DFT results

Formula  Space group  System  Method  Calculated VBM–CBM gap [eV]  experiment
Ca2AuO2I  R-3m  +0.75% isotropic strain within the (10-10) plane  DFT (LDA)  1.76  -
LiICl2  P63/mmc  at 2 gigapascals  DFT-PBEsol  0.35  -
Hf5Hg4Al  P4/mmm  -  DFT-HSE06  0.00  -
CoRu2  Cmcm  at the lattice parameters of CoNi2  DFT-HSE06  0.00  -
GaAlPAs  Pmm2  -  LDA (VWN)  1.15  -
In4GaB2P7  Imm2  -  HSE12  1.23  -
paraelectric LiTaO3  -  applied [0001]–[1-100] shear of +6.75%  HSE12s  4.82  unstrained LiTaO3 (R3c): band gap = 4.64 eV (optical absorption edge)
cadmium dolomite (MgCdC2O6)  -  under uniaxial strain of -3% in the [11-20] direction  TASK  5.39  -